DFT results

Calculations on Hf3Ge2 in No. 127 with SG4 yield a mean atomic volume of 18.3 Å³ per atom.
Calculations on CaN6 in No. 70 with DFT-HSE06 yield a cell length a of 5.935 angstrom, a unit-cell parameter b of 11.10 angstrom, a lattice parameter c of 11.45 angstrom, a ρ of 2.187 g/cm³, a ⟨dNN⟩ of 1.367 angstrom and a minimum first-shell distance around Ca of 2.556 angstrom. Experimentally, it has a = 5.954, b = 11.036, c = 11.331 Å (single crystal, single-crystal X-ray diffraction, on the paper's own axes) and a density of 2.2 g/cm³.
With rVV10, we obtain for C46H26Br6N8O12 in P-1 (at 3 GPa) a theoretical minimum direct energy gap of 1.219 eV.
With DFT (LDA), we obtain for Ca5P8 in C2/m a harmonic mean of the directional hole effective masses of 0.573 mₑ.
Calculations on Zn2Hg2SSe3 in No. 156 with PET-MAD-S 1.6 (machine-learned potential) (remark: without LO-TO splitting) yield a highest-frequency Γ mode without LO–TO splitting of 297 cm^-1.
Calculations on YNi2Ge2 in No. 139 with DFT-HSE06 yield a theoretical electronic band gap of 0.00 eV.
Calculations on CaPbSn2Te4 in P2/m with HSE03 yield a theoretical electronic band gap of 0.76 eV.
With r2SCAN+D3(BJ), we obtain for W3TaS6Te2 in No. 44 a mean density of states in a window of roughly ±0.4 eV centred on EF of 0.293 states/eV per atom.
Calculations on cubic PbVO3 in Pm-3m (on the lattice of BaVO3) with SCAN yield a mean density of states in a window of roughly ±0.2 eV centred on EF of 0.340 states/eV per atom, a spin polarization P close to the Fermi level of 100 % and a maximum local spin moment of 1.066 Bohr magnetons.
Calculations on Ti3RuZn2 in No. 139 (I4/mmm ordering, 67% unlike pairs) with DFT-PBEsol yield a mean atomic volume of 14.6 Å³ per atom.
Calculations on PtNi4 in I4/mmm with DFT (LDA) yield a lowest optical phonon frequency at Γ (imaginary shown as negative) of 103.9 cm^-1.
Calculations on Hg2Zn6S7Se in No. 156 with Stillinger-Weber (force field) yield a mean atomic volume of 21.4 Å³ per atom.
Calculations on Pb2HfTiO6 in No. 225 with DFT-HSE06 yield a theoretical electronic band gap of 3.59 eV.
With DFT-PBEsol, we obtain for Cs3AuGe4 in No. 59 (-1.2% biaxial strain parallel to (001)) an electron band mass of 0.92 mₑ.
Calculations on W2Co2Ni3 in No. 65 (spiral magnetic structure, 120° turn angle) with DFT-r2SCAN yield a mean density of states in a window of roughly ±0.4 eV centred on EF of 0.965 states/eV per atom and a maximum local spin moment of 1.771 Bohr magnetons.
Calculations on ZrIrCo4 in No. 216 (+1% axial strain in the [001] direction) with DFT-HSE06 yield a magnetization M of 1.41 μB per atom.
With WC, we obtain for manganese aluminum in No. 123 (+3% axial strain in the [110] direction) a mean density of states in a window of roughly ±0.2 eV centred on EF of 0.557 states/eV per atom, a ⟨vF⟩ of 4.473 10⁵ m/s, a spin polarization P close to the Fermi level of -41.77 % and a maximum local spin moment of 2.176 Bohr magnetons. When unstrained MnAl (τ, P4/mmm) is measured, the ordered moment is 1.94 μB (for Mn).
Calculations on C12H8O2S in C2/c (at 0.5 GPa) with GAM yield a harmonic mean of the directional hole effective masses of 2.921 mₑ.
With DFT-r2SCAN, we obtain for B2 AgCd (+1.5% biaxial strain parallel to (001)) a lowest optical phonon frequency at Γ (imaginary shown as negative) of 125.0 cm^-1.
With rSCAN, we obtain for Si2GeC3 in No. 8 (-1.6% biaxial strain parallel to (100)) a theoretical minimum direct energy gap of 1.928 eV.
Calculations on Ti4RuNiAl6 in No. 44 with DFT-r2SCAN yield a formation energy from the elements of -0.49 eV atom⁻¹.
With SevenNet-0 (machine-learned potential), we obtain for Gd2Pt5Si2 in No. 123 a lowest optical phonon frequency at Γ (imaginary shown as negative) of 53.08 cm^-1.
With WC, we obtain for TiMoCN in R3m a mean density of states in a window of roughly ±0.2 eV centred on EF of 0.391 states/eV per atom and a ⟨vF⟩ of 5.243 10⁵ m/s.
With DFT-r2SCAN, we obtain for Mo3Pt5 in P4/mmm an incompressibility of 277 GPa.